Simulation summary

- KC in P$\bar{6}$2m: LDA calculated smallest direct gap 3.254 eV
- CdSiPBi in I2$_1$2$_1$2$_1$, -1.2% uniaxial strain along [010]: HSE06 calculated smallest direct gap 0.406 eV, energy relative to the unstrained cell 0.655 meV/atom, uniaxial stress, positive in tension -0.657 GPa
- trizirconium tetranitride in R$\bar{3}$m, +1.6% biaxial strain in the (0001) plane, other dimensions held: DD-RSH-CAM calculated smallest direct gap 2.095 eV; vs observed: unstrained Zr3N4 (cubic Th3P4 type, I-43d): band gap = 1.6 eV (direct; spectroscopy combined with theory, soft X-ray spectroscopy)
- BeCuInSe3 in Cm, on the lattice of BeCuGaSe3: HSE06 calculated smallest direct gap 1.699 eV
- SrLaPS in R3m: HISS+SOC calculated smallest direct gap 2.034 eV
- magnesium boronitride in P4/mmm, +1.6% biaxial strain in the (001) plane, other dimensions held: MN12-SX calculated smallest direct gap 1.456 eV
- Hf2Pt2Se7Te in P3m1: HISS+SOC calculated smallest direct gap 1.332 eV
- MgCd2Se3 in Cmc21, +2% biaxial strain in the (001) plane: HSE06 calculated smallest direct gap 2.087 eV, energy relative to the unstrained cell 5.715 meV/atom, mean in-plane stress, positive in tension 1.602 GPa
- Mg2GeO4 in Imma, at 16 GPa: HSE06 calculated smallest direct gap 5.355 eV; vs observed: Mg2GeO4 (spinel, Fd-3m): optical gap = 5.1 eV (film, spectroscopic ellipsometry)
- distrontium divanadate in C2/m, on the lattice of Ba2V2O7: r2SCAN calculated smallest direct gap 3.737 eV; vs observed: unstrained Sr2V2O7 (P-1): band gap = 2.97 eV (powder, UV-visible absorption edge)
- In5AsSb4 in R3m, on the lattice of Ga5AsSb4: HSEsol+SOC (remark: doubtful: the gap is so narrow that the bands may be crossed or inverted) calculated smallest direct gap 0.078 eV
- lutetium monosilicate in C2/c: DD-RSH-CAM calculated smallest direct gap 7.932 eV; vs observed: Lu2SiO5 (monoclinic C2/c): optical gap = 6.22 eV (single crystal, 298 K, Ce-doped, (001) plate, linear extrapolation of absorption edge, optical transmission)
- InAl$_4$P$_5$ in Imm2, +6.75% shear strain between [100] and [001]: r2SCAN calculated smallest direct gap 1.731 eV
- BaSr$_2$Al$_4$O$_9$ in R$\bar{3}$m: r2SCAN calculated smallest direct gap 4.280 eV
- magnesium telluride in P$\bar{3}$m1: LDA calculated smallest direct gap 1.564 eV; vs observed: MgTe (F-43m): band gap = 3.5 eV (quoted in the Experimental column of Table 1)
- SrCa$_5$P$_3$At$_3$ in Cm, at 4.5 GPa: DD-r2SCANH calculated smallest direct gap 2.969 eV